Calculated properties

PrNiSn3 in I4mm by r2SCAN meta-GGA => V/N 23.9 Å³ per atom
Pd$_2$InAl in P4/mmm by r2SCAN meta-GGA => V/N 15.8 Å³ per atom
Co3NaGeO8 in R-3m by r2SCAN meta-GGA => V/N 11.7 Å³ per atom
La3As2Se in Immm by r2SCAN meta-GGA => V/N 29.3 Å³ per atom
La3CBi in Pnma by r2SCAN meta-GGA => V/N 28.7 Å³ per atom
germanium(IV) oxide in I4/m by r2SCAN meta-GGA => V/N 9.9 Å³ per atom; vs measured: GeO2 (P42/mnm): volume = 9.22 Å³/atom (diffraction)
NASICON-type NaSn$_2$(PO$_4$)$_3$ in R$\bar{3}$ by r²SCAN+rVV10 => V/N 12.9 Å³ per atom
scheelite-type lutetium vanadate in I4$_1$/a by r²SCAN+U => V/N 11.3 Å³ per atom; vs measured: LuVO4 (I41/amd): volume = 12.80 Å³/atom (298 K, diffraction)
Ti$_5$Hg$_2$Al$_4$ in I4/mmm by r2SCAN meta-GGA => V/N 17.0 Å³ per atom
cupric chromate in P$\bar{1}$ by r²SCAN+U+rVV10 => V/N 11.7 Å³ per atom
Zr$_4$As$_3$ in I$\bar{4}$3d by r2SCAN meta-GGA => V/N 19.4 Å³ per atom
Ga$_2$SiO$_5$ in Pnnm by HSE06 hybrid DFT => V/N 11.4 Å³ per atom
WRe$_2$N$_3$ in P4/mmm by r2SCAN meta-GGA => V/N 11.1 Å³ per atom
Ti3TcRh2 in P4/mmm by r2SCAN meta-GGA => V/N 14.7 Å³ per atom
RbHf2SbS6 in C2/m by r2SCAN meta-GGA => V/N 30.0 Å³ per atom
KPd$_2$GaSe$_4$ in P4/nmm by HSE06 hybrid DFT => V/N 26.9 Å³ per atom